Calculations on cubic perovskite SrTiO3 with HSE06 hybrid DFT yield a computed band gap Eg of 3.34 eV. In the lab, SrTiO3 (Pm-3m) shows a band gap of 3.2 eV (powder, photoelectrochemical photocurrent spectrum).

With HSE06 hybrid DFT, we obtain for Tl2BeSnTe4 (I-42m) a computed band gap Eg of 0.95 eV.

With r2SCAN meta-GGA, we obtain for HoNi2B2 (C2/c) (nonmagnetic calculation) (remark: 4f levels left out) a computed band gap Eg of 0.00 eV.

With HSE06 hybrid DFT, we obtain for SrBiVO5 (P-1) a computed band gap Eg of 4.03 eV.

With HSE06 hybrid DFT, we obtain for Li2BaSiTe4 (I-42m) a computed band gap Eg of 1.41 eV.

With HSEsol, we obtain for Cu2GeTeSe2 (Cmc21) a computed band gap Eg of 0.84 eV.

Calculations on PbIn2O5 (Cmcm) with HSE06 hybrid DFT yield a computed band gap Eg of 1.57 eV.

With HSE06 hybrid DFT, we obtain for SO2 (Aea2) a computed band gap Eg of 4.09 eV.

Calculations on CsBSe3 (P21/c) with an optimally tuned hybrid with spin-orbit coupling yield a computed band gap Eg of 3.51 eV.

Calculations on KTlBr4 (Pnna) with HSE06 hybrid DFT yield a computed band gap Eg of 3.13 eV.

With TASK, we obtain for LaScTeO6 (P312) a computed band gap Eg of 4.67 eV.

With an optimally tuned hybrid with spin-orbit coupling, we obtain for CuIn3Se5 (P1) a computed band gap Eg of 1.36 eV. In experiments on CuIn3Se5 (phase not stated), the band gap is 1.21 eV (ordered vacancy compound, depends on preparation).

With DD-RSH-CAM with spin-orbit coupling, we obtain for LiNbF6 (R-3) a computed band gap Eg of 11.69 eV.

With an optimally tuned hybrid with spin-orbit coupling, we obtain for CuMg2GaSe4 (I-42m) a computed band gap Eg of 2.60 eV.

Calculations on pyrite-type GeN2 with DD-r2SCANH with spin-orbit coupling yield a computed band gap Eg of 4.09 eV.

With r2SCAN meta-GGA, we obtain for Ta3VRu2 (Cmmm) a computed band gap Eg of 0.00 eV.

Calculations on KCrO3F (P1) with HSE06 hybrid DFT yield a computed band gap Eg of 4.29 eV.

Calculations on Ca3(AsO4)2 (P21/c) with HSE06 hybrid DFT yield a computed band gap Eg of 5.59 eV.

With r2SCAN meta-GGA, we obtain for NiRhBe2 (Fm-3m) a computed band gap Eg of 0.00 eV.

Calculations on BiGaO3 (R3c) with r2SCANh yield a computed band gap Eg of 4.34 eV.

Calculations on SiS2 (P42/mnm) with r2SCAN meta-GGA yield a computed band gap Eg of 0.33 eV.

With HSE06+D3, we obtain for HfSnTe4 (Cmc21) a computed band gap Eg of 0.44 eV.

With r2SCAN+U, we obtain for Ba2SrCoV2F14 (C2/c) a computed band gap Eg of 1.84 eV.

Calculations on ScIn(BO3)2 (R-3) with HSE06 hybrid DFT yield a computed band gap Eg of 5.98 eV.

With HSE06 hybrid DFT, we obtain for Gd3AlO6 (Cmc21) a computed band gap Eg of 5.84 eV.

Calculations on ScMoO4 (P-1) with HSE06 hybrid DFT yield a computed band gap Eg of 1.92 eV.

Calculations on Ca3MgSe4 (P4/mmm) with HSE06 hybrid DFT yield a computed band gap Eg of 2.94 eV.

Calculations on SrY2Se4 (Pnma) with HSE06 hybrid DFT yield a computed band gap Eg of 2.21 eV.

Calculations on LiSr3Sn (Cmcm) with r2SCAN+rVV10 yield a computed band gap Eg of 0.00 eV.

With HSE06 hybrid DFT, we obtain for Rb3RhF6 (Fm-3m) a computed band gap Eg of 4.79 eV.

Calculations on Ca2Ga2SeS4 (P-3m1) with HSE06+D3 yield a computed band gap Eg of 1.17 eV.

Calculations on CrVO5 (P4/n) with r2SCAN+U+rVV10 yield a computed band gap Eg of 0.82 eV.